## dreyerite (BiO₄V), (001) biaxial strain, ε = +1.5%
LDA results
atomic volume: 14.2 Å³ per atom
experimental value: unstrained BiO4V (I41/amd): volume = 14.63 Å³/atom (diffraction)

## Pt5CdP (P4/mmm)
MACE-MPA-0 (machine-learned potential) results
atomic volume: 16.0 Å³ per atom

## As₂GaIn₃N₂ (Cm), (010) biaxial strain, ε = -0.5%
PET-MAD-S 1.6+D3(BJ) (machine-learned potential) results
atomic volume: 19.5 Å³ per atom

## CTiZr (P3m1)
HSE results
atomic volume: 15.2 Å³ per atom